Computed values

Task: estimate the PET-OMAD-S (machine-learned potential) result for alpha-zirconium (P6_3/mmc) (P = 4 GPa).
Answer: lowest ω_opt(Γ) (< 0 if imaginary) 59.01 cm-1

In the lab, Ag (Fm-3m) shows a volume of 17.05 Å³/atom (293 K, diffraction).
Q: What does optB86b-vdW give for cubic silver (Ag) (Im-3m)?
A: The atomic volume is 17.3 A^3/atom.

As measured, CdTe (F-43m) at ambient pressure has a volume of 34.01 Å³/atom (diffraction).
Task: estimate the r2SCAN+rVV10 result for cadmium telluride (CdTe) (P = 4 GPa).
Answer: atomic volume 32.2 A^3/atom

In experiments on ZnO (P63mc), the volume is 11.90 Å³/atom (298 K, diffraction).
Task: estimate the GGA-PBE result for cubic zinc oxide (ZnO) (F-43m).
Answer: atomic volume 12.5 A^3/atom

Task: estimate the GGA-PBEsol result for AlScIn2N4 (I-4m2).
Answer: atomic volume 11.3 A^3/atom

As measured, unstrained AlH3 (Pnnm) has a volume of 9.52 Å³/atom (293 K, diffraction).
Task: estimate the r²SCAN result for AlH3 (R-3c) (+1% biaxial strain in the (10-10) plane).
Answer: atomic volume 8.4 A^3/atom

Q: What does LDA give for SnSi5 (I-4m2)?
A: The formation energy from the elements is 0.10 eV/atom.

Q: What does r²SCAN give for beta-LiAl (Fd-3m)?
A: The atomic volume is 15.9 A^3/atom.

Q: What does HSE06@PBE give for GaAlN2 (P3m1) (+3% biaxial strain in the (0001) plane, other dimensions held)?
A: The calculated energy gap is 3.68 eV.

In the lab, Al (Fm-3m) shows a bulk modulus of 76 GPa (fcc).
Task: estimate the MEAM (force field) result for aluminum (Al).
Answer: bulk modulus K 80 GPa

Q: What does GGA-PBEsol give for cubic RuNbWTa (F-43m)?
A: The lowest ω_opt(Γ) (< 0 if imaginary) is 148.6 cm-1, the electron-phonon coupling strength λ is 0.422 and the electron mean free path at 300 K is 13.63 nm.

Task: estimate the GGA-PBEsol result for hexagonal TiTa2CN2 (P-6m2).
Answer: elastic stiffness coefficient c33 811.0 GPa, elastic stiffness coefficient c44 135.4 GPa, direction-averaged Drude plasma frequency 4.495 eV, in-plane Drude plasma frequency 4.917 eV, bare c-axis plasma frequency ω_p,c 3.500 eV and ρ_0λ averaged over transport directions 8.829 10⁻¹⁶ Ω m²

Q: What does GGA-PBEsol give for lithium niobite (LiNbO2) (P = 16 GPa)?
A: The CBM effective mass is 1.55 m_e.

Measurements on BN (F-43m) find a = 3.616 Å (zincblende, X-ray powder diffraction) and a density of 3.45 g/cm³ (zincblende, 298 K).
Task: estimate the GGA-PBEsol result for BN (F-43m).
Answer: unit-cell edge length a 3.607 Å, density 3.511 g/cm^3, mean nearest-neighbour distance 1.562 Å, smallest first-neighbour distance of boron 1.562 Å and maximum first-shell bond length around boron 1.562 Å

Q: What does GGA-PBEsol give for spinel cadmium thioaluminate?
A: The CBM effective mass is 0.34 m_e.

Experimentally, unstrained SrO (Fm-3m) has a band gap of 5.8 eV.
Q: What does GW (G0W0@PBE) give for NaCl-type strontium oxide (under biaxial strain of +0.75% in the (001) plane)?
A: The calculated energy gap is 4.88 eV.

Task: estimate the GGA-PBE result for D022 vanadium trialuminide (I4/mmm) (-2.4% [110] uniaxial strain, lateral dimensions fixed) (remark: without LO-TO splitting).
Answer: highest optical phonon frequency at Γ 422 cm-1

When SiO2 (P41212) is measured, the shear modulus is 39.1 GPa (low cristobalite), the Young's modulus is 65.17 GPa (α-cristobalite, 298 K, isotropic aggregate average from single-crystal elastic constants), the C11 is 59.4 GPa (single crystal, Brillouin scattering), the C12 is 3.8 GPa (single crystal, Brillouin scattering) and the C13 is -4.4 GPa (single crystal, Brillouin scattering).
Task: estimate the GGA-PBE result for α-cristobalite silica (P4_12_12).
Answer: G_Hill 39.65 GPa, VRH Young's modulus 66.67 GPa, elastic stiffness coefficient c11 59.26 GPa, elastic stiffness coefficient c12 2.64 GPa and elastic stiffness coefficient c13 -4.04 GPa

In the lab, unstrained Sb (R-3m) shows a highest zone-centre phonon of 150.8 cm⁻¹ (single crystal, 290 K, femtosecond pump-probe reflectivity).
Task: estimate the SevenNet-0 (machine-learned potential) result for rhombohedral antimony (under biaxial strain of +1% in the (0001) plane) (remark: without LO-TO splitting).
Answer: highest optical phonon frequency at Γ 132 cm-1

In experiments on SnV3 (Pm-3n), the volume is 15.39 Å³/atom (diffraction).
Task: estimate the GGA-PBEsol result for A15 SnV3.
Answer: atomic volume 14.7 A^3/atom

Q: What does GGA-PBE give for Nb2CS MAX phase?
A: The N(E) within ~0.2 eV of E_F is 0.415 states/eV per atom.

Task: estimate the GGA-PBEsol result for zinc-blende AlP (F-43m) (at 4 GPa).
Answer: atomic volume 19.6 A^3/atom

Measurements on Pd2Sr (Fd-3m) find a volume of 19.77 Å³/atom (diffraction).
Q: What does GGA-PBE give for C15 Pd2Sr?
A: The atomic volume is 20.6 A^3/atom.

Task: estimate the r²SCAN result for trigonal GaBP2 (P3m1).
Answer: CBM effective mass 0.31 m_e